{"formula": "Co2ZrSi2", "sg": "I4/mmm", "case": "-0.75% uniaxial strain along [110]", "xc": "PBEsol", "length of lattice vector a [Å]": 3.692, "c lattice constant [Å]": 9.608, "ρ_calc [g/cm3]": 6.726, "mean NN distance [Å]": 2.345, "distance from cobalt to the closest atom in its first coordination shell [Å]": 2.218, "d_max from Co to its first coordination shell [Å]": 2.218}
{"formula": "SnMoS4", "sg": "P-6m2, hexagonal", "case": "+4.5% uniaxial strain along [0001]", "xc": "PBE+D3(BJ)", "strain energy [meV/atom]": 4.346, "uniaxial stress (tension positive) [GPa]": 1.544}
{"formula": "BN", "case": "2D slab", "xc": "PBE0@PBE", "calculated direct band gap [eV]": 6.827}
{"formula": "Mo7CrN8", "sg": "Pmm2, orthorhombic", "case": "+2.4% biaxial strain in the (001) plane", "xc": "PBEsol", "length of lattice vector a [Å]": 2.878, "b [Å]": 11.48, "c lattice constant [Å]": 4.793, "ρ_calc [g/cm3]": 8.764, "mean NN distance [Å]": 2.126, "distance from molybdenum to the closest atom in its first coordination shell [Å]": 2.110}
{"formula": "ordered Hg0.5Zn0.5Se0.5Te0.5", "sg": "R3m, rhombohedral", "case": "-1% uniaxial strain along [0001]", "xc": "MACE-MPA-0 (machine-learned potential)", "remark": "without LO-TO splitting", "highest Γ-point phonon frequency [cm^-1]": 187}
{"formula": "Ti2Si3C5", "sg": "P3m1, trigonal", "xc": "LDA", "calculated direct band gap [eV]": 1.134}
{"formula": "rutile GeO2", "case": "at 8 GPa", "xc": "BLYP+D3", "C44 [GPa]": 138.9, "lab value": "GeO2 (P42/mnm) at ambient pressure: C44 = 161.5 GPa (single crystal, ultrasonics)"}
{"formula": "delta-TiH2", "xc": "PBE", "remark": "doubtful: the cell is unstable against strain in DFT", "C11 [GPa]": 121.8, "C12 [GPa]": 153.9, "C44 [GPa]": -14.96}